First-principles data

TaWCN (P-6)
functional: r²SCAN
V/N: 11.4 Å³ per atom

PtSTe (P3m1, #156)
functional: optB88-vdW
average DOS within approximately ±0.2 eV of the Fermi level: 0.262 states/eV per atom
mean carrier speed at the Fermi energy: 4.534 10⁵ m/s

rutile GeO<sub>2</sub> (P4<sub>2</sub>/mnm, #136)
functional: PBEsol
V/N: 9.4 Å³ per atom
measured: volume = 9.26 Å³/atom (diffraction)

SnZn3O4 (Cm)
functional: PBEsol
V/N: 13.1 Å³ per atom